crystal; symmetry; case; functional; remark; basal-plane ρ_e-ph at 300 K [micro-ohm cm]; ρ_ph(300 K) along c [micro-ohm cm]; electron-phonon coupling parameter; conduction-electron mean free path at 300 K [nm]; measured
YO; P6_3/mmc, #194; -; DFT (PBEsol); -; 42.36; 11.04; 0.373; 6.893; -
Hf2AsP; R3m; -; DFT (PBEsol); doubtful; 29.21; 72.44; 0.077; 22.60; -
Ta4W2Ti3; P-3m1, #164; keeping the Ta4W2Mo3 lattice; r2SCAN meta-GGA; -; 41.28; 47.64; 0.964; 1.936; -
Ta3C2Si; P6_3/mmc, #194; -; r2SCAN meta-GGA; -; 58.68; 41.62; 1.116; 2.316; -
BaPdAu2; R-3m; -; DFT (PBEsol); doubtful; 12.47; 75.43; 0.384; 8.461; -
Sc2SeS; P6_3/mmc, #194; -; r2SCAN meta-GGA; -; 33.76; 97.26; 0.215; 7.748; -
CaMgPd2Si2; P-3m1, #164; keeping the CaMgPd2Ga2 lattice; r2SCAN meta-GGA; -; 14.67; 82.67; 0.547; 7.224; -
TaNi6Ga; P4/mmm, #123; -; DFT (PBEsol); -; 15.38; 19.56; 0.071; 27.85; -
WMo5; P-3m1, #164; -; r2SCAN meta-GGA; -; 5.910; 5.737; 0.390; 13.14; -
La2Zn3NiAl2; P3m1, #156; -; r2SCAN meta-GGA; -; 40.02; 152.2; 0.616; 3.687; -
GaAl5; P-3m1, #164; -; r2SCAN meta-GGA; -; 3.795; 3.450; 0.493; 16.90; -
Nb3AlC2; P6_3/mmc, #194; -; r2SCAN meta-GGA; -; 50.83; 85.94; 0.423; 5.883; -
NiWP2; P63/mmc; -; DFT (PBEsol); -; 22.09; 19.79; 0.289; 10.84; -
Zr4Cu; I4/mmm, #139; keeping the Zr4Ag lattice; r2SCAN meta-GGA; -; 91.74; 132.2; 0.895; 2.444; -
CuAl7; P4/mmm, #123; -; DFT (PBEsol); -; 4.322; 5.177; 0.450; 14.07; -
Ti3ZnN; P6_3/mmc, #194; -; r2SCAN meta-GGA; -; 34.70; 14.60; 0.152; 10.95; -
Y3RuAl3Si2; P-62m; -; r2SCAN meta-GGA; doubtful; 74.13; 37.45; 0.210; 7.420; -
Zr4V2CN5; P3m1, #156; -; DFT (PBEsol); doubtful; 98.06; 79.21; 0.363; 3.071; -
Mg2Pt5Cu; I4/mmm, #139; -; r2SCAN meta-GGA; -; 9.809; 10.72; 0.320; 10.76; -
WNb2Al; P4/mmm, #123; -; r2SCAN meta-GGA; -; 28.36; 53.35; 0.418; 4.539; -
ZrPd2Ga; P6_3/mmc, #194; -; r2SCAN meta-GGA; -; 23.82; 42.76; 0.521; 4.823; -
CaSc2Te3; P-3m1, #164; keeping the CaY2Te3 lattice; DFT (PBEsol); -; 73.38; 412.7; 0.448; 2.934; -
LaRhGe; I4_1md, #109; -; r2SCAN meta-GGA; -; 189.3; 138.0; 1.295; 2.486; -
HfTaNb; P3m1, #156; -; r2SCAN meta-GGA; -; 78.35; 44.16; 1.467; 1.619; HfTaNb (alloy, Im-3m): electron–phonon coupling constant = 0.868 (by McMillan's formula, McMillan formula)
C15 ZrCo2; Fd-3m; +0.8% uniaxial strain along [001]; r2SCAN meta-GGA; -; 46.44; 45.76; 0.569; 2.030; -
HfZrSn; I4mm, #107; -; r2SCAN meta-GGA; -; 60.97; 28.90; 0.251; 9.570; -
YAuIn5; P4/mmm, #123; -; r2SCAN meta-GGA; -; 19.47; 29.73; 0.602; 7.050; -
NbPdGe; P6_3mc, #186; -; r2SCAN meta-GGA; doubtful; 238.0; 98.78; 1.051; 1.327; -
CaZnAl; P-62m, #189; -; r2SCAN meta-GGA; -; 24.06; 16.48; 0.330; 8.422; -
Ca2ZnAl3; R-3m; -; r2SCAN meta-GGA; -; 12.15; 15.54; 0.426; 8.674; -
Sc3N; R-3c, #167; -; DFT (PBEsol); -; 124.0; 54.97; 0.442; 1.942; -
Au5Al; P4/mmm, #123; keeping the Pt5Al lattice; DFT (PBEsol); -; 4.124; 5.212; 0.209; 24.85; -